[MS-B86bl] Ir₂ScHf [P4₂/mmc] (remark: doubtful: it includes the strain energy of another functional's geometry): E − E(Fm3̄m ordering) = 3.771 meV atom⁻¹
[PBEsol] AlFeSi [C2/m]: V/N = 13.5 Å³ per atom
[MACE-MPA-0 (machine-learned potential)] NiTi₂As [P2₁/m]: Hill-averaged shear modulus GH = 52.90 GPa, isotropic Young's modulus in the Voigt–Reuss–Hill (VRH) scheme = 140.5 GPa, ν_VRH = 0.328, isotropic aggregate VP = 5.666 km/s, vt (polycrystal) = 2.866 km/s, Debye temperature from elastic wave velocities = 389.7 K
[PBEsol] LaPS [Pnma], +3% uniaxial strain along [100]: V/N = 22.6 Å³ per atom
[r²SCAN] Ni₄PdCo₃ [C2/m], +2% biaxial strain in the (100) plane: net magnetization = 1.10 μB per atom
[rVV10] Mo₂WTe₆ [C2/m], +1.2% biaxial strain in the (001) plane: V/N = 27.2 Å³ per atom
[r²SCAN] AlTa₈P₃ [P422]: calculated density = 13.73 g cm⁻³, average nearest-neighbor distance = 2.562 Å, a-axis length = 6.081 Å, length of lattice vector c = 5.127 Å, ⟨d⟩ from the Al site to its 10 NNs = 2.638 Å
[PBEsol+SOC] AuRu₉Fe₂ [P4/mmm]: net magnetization = 0.10 μB per atom
[PBEsol] wurtzite manganese(II) telluride, -1% biaxial strain in the (10-10) plane (remark: not the ground state): V/N = 30.4 Å³ per atom; vs lab value: unstrained MnTe (P63/mmc): volume 24.89 Å³/atom (diffraction)
[B1WC] ordered SbGaS₂.₅Se₀.₅ [C2]: calculated smallest direct gap = 2.304 eV
[PET-OMat-S (machine-learned potential)] Lu3TiSn2N2 [P3m1]: elastic constant C44 = 72.44 GPa, ν_VRH = 0.236, isotropic aggregate VP = 4.486 km/s, vt (polycrystal) = 2.638 km/s, Debye temperature from elastic wave velocities = 332.4 K
[r²SCAN] NiBaCl₆ [R3̄m], at 1 GPa: photon energy at which the absorption coefficient reaches 10 μm⁻¹ = 0.957 eV, reflectance at 589 nm = 20.05 %, n at 589 nm = 1.635, 589 nm extinction coefficient = 1.112, n at 193 nm = 1.939, 193 nm extinction coefficient = 0.049